Computed values

ZrTi2ZnIn2 (I4/mmm) / HSE06 / E_form: -0.23 eV per atom
AuCr₃Ir₂Zr₆ (Cmmm, #65) / SevenNet-0 (machine-learned potential) / E_form: -0.39 eV per atom
AgF₂Na (P2₁/m, #11) / r2SCAN / E_form: -2.05 eV per atom
CuGePS (R3m, #160) / PET-OMAD-S (machine-learned potential) / E_form: -0.26 eV per atom
ordered CeCoSi₂.₅Ge₀.₅ (Amm2, #38) / r2SCAN / E_form: -0.63 eV per atom
ordered Si₀.₅Ge₀.₃₇₅Sn₀.₁₂₅ (R3m, #160) / LDA / E_form: 0.08 eV per atom
Au₂LaMgZn₂ (P-3m1, #164) / LDA / E_form: -0.57 eV per atom
double perovskite AlNbO₆Sr₂ / r2SCAN+D3(BJ)-ATM / E_form: -3.34 eV per atom
NbW2RuC4 (Cmm2) / mBEEF / E_form: -0.02 eV per atom
PdSn₂ (Fm-3m, #225) / PBEsol / E_form: -0.43 eV per atom; vs experiment: PdSn2 (I41/acd): formation enthalpy = -150 kJ/mol (at 300 K, by direct drop calorimetry)
H₆LaRh (R-3m, #166) / PET-OMAD-S (machine-learned potential) (remark: doubtful: it relaxed to a cell whose proportions differ from the given one's by over 8%) / E_form: -0.31 eV per atom
VCr3 (Immm) / WC / E_form: -0.06 eV per atom